Simulation summary

According to DFT (r2SCAN), orthorhombic Mo2P (Pnma, no. 62) has an average volume per atom of 14.8 Å^3/atom.

According to DFT (r2SCAN), orthorhombic Mn2Pd5Al (Pbam, no. 55) has an average volume per atom of 14.7 Å^3/atom.

According to hybrid DFT (HSE06), orthorhombic GaPO4 (Pbca, no. 61) has an average volume per atom of 15.6 Å^3/atom. In the lab, GaPO4 (P3121) shows a volume of 12.74 Å³/atom (293 K, diffraction).

According to DFT (r2SCAN), tetragonal Mg7Cu8CdP8 (P-4m2, no. 115) has an average volume per atom of 16.4 Å^3/atom.

At the DFT (r2SCAN) level, orthorhombic Tl3InZr2O10 (Pmc21, no. 26) shows an average volume per atom of 13.7 Å^3/atom.

According to DFT (r2SCAN), Ni2RuRe3O11F (Cm) has an average volume per atom of 10.4 Å^3/atom.

According to DFT (r2SCAN), monoclinic ZrSnO4 (P2/c, no. 13) has an average volume per atom of 12.2 Å^3/atom.

At the DFT (r2SCAN) level, monoclinic Rb6K2Na3InAl4F24 (Cm, no. 8) shows an average volume per atom of 14.6 Å^3/atom.

At the r2SCAN+U level, GaVO4 (I-4) shows an average volume per atom of 19.4 Å^3/atom.

At the r2SCAN+rVV10 level, trigonal Ba6BiAl(BO3)6 (P-3m1, no. 164) shows an average volume per atom of 13.3 Å^3/atom.

At the DFT (r2SCAN) level, monoclinic LuSiBO5 (P21/c, no. 14) shows an average volume per atom of 10.2 Å^3/atom.

At the DFT (r2SCAN) level, hexagonal V3AuC2 (P63/mmc, no. 194) (without spin polarization) shows an average volume per atom of 11.2 Å^3/atom.

According to r2SCAN+rVV10, thiogallate-type CdAl2S4 has an average volume per atom of 22.3 Å^3/atom. Measurements on it find a volume of 22.82 Å³/atom (diffraction).

At the r2SCAN+rVV10 level, monoclinic GdBi17Sb6TeSe35 (Pm, no. 6) shows an average volume per atom of 29.4 Å^3/atom.

At the r2SCAN+U level, PtV2O6 (C2/c) shows an average volume per atom of 13.8 Å^3/atom.

At the hybrid DFT (HSE06) level, monoclinic La2MgHfO6 (P21/c, no. 14) shows an average volume per atom of 13.1 Å^3/atom.